{"formula": "SnO2", "sg": "P1", "observed": "SnO2 (P42/mnm): volume = 11.91 Å³/atom (diffraction)", "xc": "PET-OMat-S (machine-learned potential)", "average volume per atom [Å³ per atom]": 27.6}
{"formula": "orthorhombic Ca2 Cd1 S1 Te2", "sg": "Immm", "xc": "r²SCAN", "remark": "without LO-TO splitting", "maximum zone-center phonon frequency (no LO-TO splitting) [cm⁻¹]": 237}
{"formula": "Mg2Ge2AsP3", "sg": "C2", "xc": "r²SCAN", "enthalpy of formation [eV per atom]": -0.39}
{"formula": "orthorhombic ordered In0.5Ga0.5P0.5Sb0.5", "sg": "P222_1", "xc": "r²SCAN", "maximum zone-centre vibrational frequency of the computational cell [cm⁻¹]": 299.9}
{"formula": "rhombohedral ordered Cd0.5Hg0.5S0.5Te0.5", "sg": "R3m", "case": "under biaxial strain of -3.6% in the (10-10) plane", "xc": "Stillinger-Weber (force field)", "ΔE vs. the undeformed cell [meV atom⁻¹]": 20.57, "mean in-plane stress σ∥ (positive = tensile) [GPa]": -3.241}
{"formula": "cubic Zr-Mn-Zn compound ZrMnZn4", "sg": "F-43m", "xc": "r²SCAN", "enthalpy of formation [eV per atom]": -0.19}
{"formula": "orthorhombic As1 Nb1 P2 Ta2", "sg": "Amm2", "case": "-3% [001] uniaxial strain", "xc": "MACE-MPA-0 (machine-learned potential)", "remark": "without LO-TO splitting", "maximum zone-center phonon frequency (no LO-TO splitting) [cm⁻¹]": 306}
{"formula": "rhombohedral thallium bismuth sulfide TlBiS2", "sg": "R3m", "observed": "TlBiS2 (R-3m): volume = 26.59 Å³/atom (295 K, diffraction)", "xc": "PET-OMat-S (machine-learned potential)", "average volume per atom [Å³ per atom]": 28.1}
{"formula": "orthorhombic Ba4 Cu1 Pt2 Sb4 Zn1", "sg": "Imm2", "case": "-2% [001] uniaxial strain", "xc": "HSE06", "average volume per atom [Å³ per atom]": 29.8}
{"formula": "cubic scandium tin oxide Sc3SnO", "sg": "Pm-3m", "xc": "LDA", "remark": "without LO-TO splitting", "maximum zone-center phonon frequency (no LO-TO splitting) [cm⁻¹]": 483}
{"formula": "tetragonal iron nitride FeN", "sg": "I4/mmm", "observed": "FeN (F-43m): volume = 9.99 Å³/atom (diffraction)", "xc": "HSE06", "average volume per atom [Å³ per atom]": 9.5}
{"formula": "tetragonal Y-Au-Zn compound Y3Au2Zn", "sg": "P4/mmm", "xc": "BLYP", "average volume per atom [Å³ per atom]": 24.3}
{"formula": "tetragonal ordered Cd0.2Zn0.8S0.2Se0.8", "sg": "I-4m2", "xc": "r²SCAN", "lowest ω_opt(Γ) (< 0 if imaginary) [cm⁻¹]": 41.25}
{"formula": "tetragonal magnesium iron nickel carbide MgFeNi2C", "sg": "P4/mmm", "xc": "PET-OMat-S (machine-learned potential)", "enthalpy of formation [eV per atom]": -0.11}
{"formula": "PbB2SeS3", "sg": "C2", "xc": "SCAN", "remark": "doubtful: it includes the strain energy of another functional's geometry", "enthalpy of formation [eV per atom]": -0.50}
{"formula": "Sn3Ge5", "sg": "P-43m", "xc": "PET-OMat-S (machine-learned potential)", "remark": "without LO-TO splitting", "maximum zone-center phonon frequency (no LO-TO splitting) [cm⁻¹]": 236}
{"formula": "monoclinic Cl2 F4 Rb2 Ti1", "sg": "C2/m", "xc": "SevenNet-0 (machine-learned potential)", "isotropic shear modulus μ (Hill approximation) [GPa]": 6.37, "VRH-averaged elastic modulus E [GPa]": 16.79, "isotropic Poisson ratio (VRH)": 0.318, "polycrystalline P-wave velocity [km/s]": 2.814, "speed of sound (shear waves, polycrystal) [km/s]": 1.453, "θD from elastic constants [K]": 171.9}
{"formula": "trigonal zirconium tantalum carbide ZrTa5C6", "sg": "P-3m1", "xc": "r2SCAN-L", "calculated electronic band gap [eV]": 0.00}
{"formula": "rhombohedral ordered Mg1.5Cd0.5Pd3Si", "sg": "R3m", "xc": "BEEF-vdW", "remark": "doubtful: the cell and its end members may not have kept one structure", "mixing enthalpy with respect to R-3m Mg2Pd3Si and R-3m Cd2Pd3Si [meV atom⁻¹]": -4.738}
{"formula": "V6Mo3MnCr2", "sg": "Cmmm", "xc": "AM05", "remark": "doubtful: it includes the strain energy of another functional's geometry", "enthalpy of formation [eV per atom]": -0.11}
{"formula": "cubic titanium platinum silicide TiPtSi", "sg": "F-43m", "xc": "PBEsol", "average volume per atom [Å³ per atom]": 16.6}
{"formula": "Rb2AuLiSe2", "sg": "C2/m", "xc": "PET-OMAD-S (machine-learned potential)", "enthalpy of formation [eV per atom]": -0.88}
{"formula": "rhombohedral As2 Ga5 N3", "sg": "R3m", "case": "external pressure of 7.5 GPa", "xc": "SCAN+rVV10", "calculated electronic band gap [eV]": 0.00}
{"formula": "tetragonal Pt-Ni-Al compound PtNiAl2", "sg": "P4/mmm", "xc": "HSE06", "remark": "doubtful: it includes the strain energy of another functional's geometry", "energy per atom referenced to the Fm-3m structure [meV atom⁻¹]": 26.76}